Computed values

| Crystal | Symmetry | System | Method | Remark | V/N [Å^3/atom] | measured |
|---|---|---|---|---|---|---|
| tetragonal Cs₂Sn₂Cl₃Br₃ | P-4m2, No. 115 | uniaxial strain ε = +2.4% along [100] | MACE-MPA-0+D3(BJ) (machine-learned potential) | - | 37.3 | - |
| orthorhombic Cd₃SeTe₂ | C222, No. 21 | biaxially strained by -4.5% in the (100) plane | bond-order (force field) | doubtful: it relaxed to a cell whose proportions differ from the given one's by over 8% | 27.4 | - |
| FeB-type HfSi | - | - | PET-MAD-S 1.6 (machine-learned potential) | - | 16.9 | volume 16.97 Å³/atom (diffraction) |
| tetragonal ordered Cs₀.₂₅Rb₀.₇₅Au | P4/mmm, No. 123 | ordered P4/mmm structure with 50% unlike-atom pairs | PET-OMAD-S (machine-learned potential) | - | 33.6 | - |
| fluorite-type PtSn₂ | - | - | PBEsol | - | 22.4 | volume 22.25 Å³/atom (diffraction) |
| Ni4SiGe3 | Pm | - | PBEsol | - | 12.8 | - |
| galaxite (MnAl₂O₄) | - | biaxially strained by -2.4% in the (001) plane | SevenNet-0 (machine-learned potential) | - | 10.1 | - |
| β-MoSi₂ | P6₂22, No. 180 | - | PBE | - | 13.5 | MoSi2 (I4/mmm): volume 13.42 Å³/atom (diffraction) |
| orthorhombic Na₃LiZn₂S₄ | Imm2, No. 44 | under 5 GPa pressure | SevenNet-0 (machine-learned potential) | - | 17.8 | - |
| orthorhombic Ca₆As₂Cl₃Br₃ | Pmmm, No. 47 | - | PET-OMAD-S (machine-learned potential) | - | 27.5 | - |
| rhombohedral ordered InP₀.₄As₀.₆ | R3m, No. 160 | - | PBEsol | - | 27.1 | - |
| monoclinic PtCu₅Sn₆ | C2/m, No. 12 | biaxially strained by +1% in the (001) plane | PBEsol | - | 18.8 | - |
| trigonal CdZn₅O₆ | P3m1, No. 156 | - | PBE | - | 13.0 | - |
| tetragonal ordered Zr₀.₂₅Ti₀.₇₅O₂ | I-42m, No. 121 | - | PBE | - | 10.5 | - |
| hexagonal In₂GaAlO₆ | P-6m2, No. 187 | - | PBEsol | - | 11.2 | - |
| yavapaiite-type BaMoP₂O₈ | - | biaxially strained by -0.8% in the (001) plane | PET-OMat-S (machine-learned potential) | - | 14.8 | unstrained BaMoP2O8 (C2/m): volume 14.06 Å³/atom (diffraction) |
| 4H-SiC | - | under 4 GPa pressure | PBEsol | - | 10.2 | SiC (24-layer polytype, R3m) at ambient pressure: volume 10.37 Å³/atom (diffraction) |
| orthorhombic RuCoPtSi₆ | Imm2, No. 44 | - | PBEsol | - | 14.5 | - |
| cubic ordered Ga₀.₅In₀.₅Sb | F-43m, No. 216 | - | PBEsol | - | 31.6 | - |
| orthorhombic CsCu₂Br₃ | Cmcm, No. 63 | under 2 GPa pressure | PBEsol | - | 25.2 | CsCu2Br3 (Cmcm) at ambient pressure: volume 29.52 Å³/atom (diffraction) |
| hexagonal AuZn | P6₃/mmc, No. 194 | - | PBE | - | 19.2 | AuZn (Pm-3m): volume 16.23 Å³/atom (diffraction) |
| monoclinic ScBP₂ | Cm, No. 8 | - | MACE-MPA-0 (machine-learned potential) | - | 15.7 | - |
| AuCuO4 | Amm2 | at 1 GPa | vdW-DF-C09 | - | 10.4 | - |
| wurtzite BN | - | biaxially strained by -1% in the (10-10) plane | PBEsol | - | 5.8 | unstrained BN (F-43m): volume 5.91 Å³/atom (diffraction) |